First-principles data

## monoclinic LiO<sub>8</sub> (space group Cm, No. 8)
r2SCAN meta-GGA results
V/N: 10.2 Å3/atom

## SrAg2GeS2Se2 (space group P21212)
PET-OMAD-S (machine-learned potential) results
E<sub>f</sub>: -0.71 eV/atom

## orthorhombic TlNbF<sub>8</sub> (space group Amm2, No. 38)
r2SCAN meta-GGA results
E<sub>f</sub>: -2.76 eV/atom

## hexagonal MnS (space group P6<sub>3</sub>mc, No. 186), lattice fixed to that of MgS
r2SCAN meta-GGA results
net spin moment: 2.50 μB/atom

## rhombohedral Y<sub>6</sub>WO<sub>12</sub> (space group R-3, No. 148)
B3PW91 results
calculated minimum direct band gap: 4.847 eV

## MoNb2AlC3 (space group R3m)
PET-OMat-S (machine-learned potential) results
G<sub>H</sub>: 50.17 GPa
Hill Young's modulus E<sub>H</sub>: 140.0 GPa
C11: 407.4 GPa
C12: 134.3 GPa
C13: 133.6 GPa
C33: 380.3 GPa

## V5Ir (space group Cmmm), +3% biaxial strain in the (100) plane
r2SCAN meta-GGA results
maximum first-shell bond length around vanadium: 3.047 Å
lattice strain perpendicular to the (100) planes: -3.416 %

## tetragonal CrNi<sub>6</sub>Sn (space group P4/mmm, No. 123), +2% [001] uniaxial strain
DFT-LDA results
D(E) averaged from about 0.2 eV below to about 0.2 eV above E<sub>F</sub>: 0.924 states/eV per atom
spin polarization near the Fermi level: 61.06 %
maximum atom-resolved spin moment: 1.459 Bohr magnetons

## trigonal Ta<sub>3</sub>Nb<sub>2</sub>CrC<sub>6</sub> (space group P3m1, No. 156), -4.5% [1-100] uniaxial strain
GGA-PBEsol results
D(E) averaged from about 0.4 eV below to about 0.4 eV above E<sub>F</sub>: 0.406 states/eV per atom
spin polarization near the Fermi level: 15.44 %
maximum atom-resolved spin moment: 1.476 Bohr magnetons
strain energy: 33.77 meV atom⁻¹
tension-positive uniaxial stress: -22.55 GPa

## UCo2Ge2 (space group I4/mmm), +0.8% biaxial strain in the (001) plane
GGA-PBEsol results
D(E) averaged from about 0.2 eV below to about 0.2 eV above E<sub>F</sub>: 1.728 states/eV per atom
spin polarization near the Fermi level: 67.17 %
maximum atom-resolved spin moment: 1.509 Bohr magnetons
strain energy: 0.688 meV atom⁻¹
average in-plane stress (σ<sub>xx</sub> + σ<sub>yy</sub>)/2 (tensile > 0): 1.251 GPa

## monoclinic Pb<sub>6</sub>H<sub>18</sub>F<sub>2</sub>N<sub>2</sub>Pd (space group C2/m, No. 12)
r2SCANh results
calculated minimum direct band gap: 2.464 eV

## orthorhombic LiTaS<sub>3</sub> (space group Pnma, No. 62)
GGA-PBEsol results
remark: without LO-TO splitting
highest-frequency Γ mode without LO–TO splitting: 464 1/cm

## trigonal Ni<sub>5</sub>Ag<sub>3</sub>In<sub>4</sub> (space group P3m1, No. 156)
GGA-PBEsol results
D(E) averaged from about 0.4 eV below to about 0.4 eV above E<sub>F</sub>: 0.606 states/eV per atom

## HfTi2PdNi3P4 (space group Pm), at 8 GPa
optB88-vdW results
D(E) averaged from about 0.4 eV below to about 0.4 eV above E<sub>F</sub>: 0.366 states/eV per atom

## orthorhombic ordered W<sub>0.6</sub>Mo<sub>0.4</sub> (space group Fmmm, No. 69), +1.5% strain along [001], no Poisson relaxation
DFT-LDA results
remark: doubtful
strain energy: 5.520 meV atom⁻¹

## BaSbO3 (space group C2/m), on the lattice of BaBiO3
HSE06 hybrid DFT results
calculated E<sub>gap</sub>: 1.53 eV
expt.: unstrained BaSbO3 (breathing-distorted cubic perovskite, Fm-3m): smallest direct gap = 2.54 eV (powder, 300 K, diffuse reflectance spectroscopy)

## tetragonal IrPtAg<sub>2</sub>Al<sub>4</sub> (space group P4mm, No. 99), +3% [100] uniaxial strain
MACE-MPA-0 (machine-learned potential) results
V/N: 15.4 Å3/atom

## monoclinic NaAgPbSe<sub>2</sub> (space group P2/c, No. 13)
r2SCAN meta-GGA results
calculated E<sub>gap</sub>: 1.20 eV

## monoclinic SrBa<sub>2</sub>PbTe<sub>4</sub> (space group P2/m, No. 10)
GGA-PBEsol results
E<sub>f</sub>: -1.40 eV/atom

## rhombohedral Ti<sub>3</sub>Nb<sub>3</sub>Pb<sub>2</sub> (space group R32, No. 155)
r2SCAN meta-GGA results
reflectivity at 589 nm: 56.76 %
589 nm extinction coefficient: 3.468
refractive index n (λ = 193 nm): 1.807
193 nm extinction coefficient: 2.348

## tetragonal NdIrSb (space group I4<sub>1</sub>md, No. 109)
SevenNet-l3i5 (machine-learned potential) results
V/N: 25.0 Å3/atom

## cubic MgCr<sub>5</sub>Se<sub>8</sub> (space group F-43m, No. 216)
GGA-PBEsol results
net spin moment: 1.14 μB/atom

## cubic TaCu<sub>2</sub> (space group Fd-3m, No. 227), biaxially strained by +1.6% in the (110) plane, cell otherwise fixed
OFR2 results
D(E) averaged from about 0.2 eV below to about 0.2 eV above E<sub>F</sub>: 1.859 states/eV per atom

## Lu2S3 (space group R-3m), +2% biaxial strain in the (0001) plane, other dimensions held
r2SCAN+D3(BJ) results
hole effective mass (harmonic mean over directions): 0.856 m₀
strain energy: 7.321 meV atom⁻¹
average in-plane stress (σ<sub>xx</sub> + σ<sub>yy</sub>)/2 (tensile > 0): 2.555 GPa

## tetragonal Ba<sub>2</sub>Li<sub>3</sub>Se<sub>2</sub>Te<sub>2</sub> (space group I4/mmm, No. 139)
GGA-PBEsol results
V/N: 27.2 Å3/atom

## tetragonal CO<sub>2</sub> (space group P4<sub>2</sub>/mnm, No. 136), pressurized to 0.5 GPa
rVV10 results
remark: doubtful: two programs disagree under rVV10
V/N: 13.4 Å3/atom
expt.: CO2 (Pa-3) at ambient pressure: volume = 14.82 Å³/atom (150 K, diffraction)

## triclinic Mg<sub>4</sub>Pb<sub>4</sub>Te<sub>3</sub>SSe<sub>4</sub> (space group P1, No. 1)
r2SCAN meta-GGA results
hole effective mass (harmonic mean over directions): 0.455 m₀

## rhombohedral HfTi<sub>2</sub>Cr<sub>2</sub>N<sub>5</sub> (space group R3m, No. 160), +1.6% (0001) biaxial strain
r2SCAN meta-GGA results
D(E) averaged from about 0.2 eV below to about 0.2 eV above E<sub>F</sub>: 0.262 states/eV per atom
spin polarization near the Fermi level: -12.52 %
maximum atom-resolved spin moment: 2.541 Bohr magnetons
strain energy: 8.564 meV atom⁻¹
average in-plane stress (σ<sub>xx</sub> + σ<sub>yy</sub>)/2 (tensile > 0): 8.637 GPa

## cubic Mn<sub>3</sub>Sn (space group Fm-3m, No. 225), -1.5% [001] uniaxial strain
GGA-PBEsol results
remark: not the ground state
m<sub>L</sub> (most magnetic element): 0.010 Bohr magnetons
strain energy: -0.594 meV atom⁻¹
tension-positive uniaxial stress: 1.124 GPa

## tetragonal Ge<sub>5</sub>C<sub>3</sub> (space group P-4m2, No. 115)
GFN1-xTB (tight binding) results
V/N: 15.7 Å3/atom

## WCr4Al (space group F-43m)
PET-OMat-S (machine-learned potential) results
G<sub>H</sub>: 97.87 GPa
Hill Young's modulus E<sub>H</sub>: 258.3 GPa
C11: 365.4 GPa
C12: 175.2 GPa
C44: 99.73 GPa
ν<sub>VRH</sub>: 0.320

## HgVF6 (space group R-3)
MACE-MPA-0 (machine-learned potential) results
remark: without LO-TO splitting
highest-frequency Γ mode without LO–TO splitting: 654 1/cm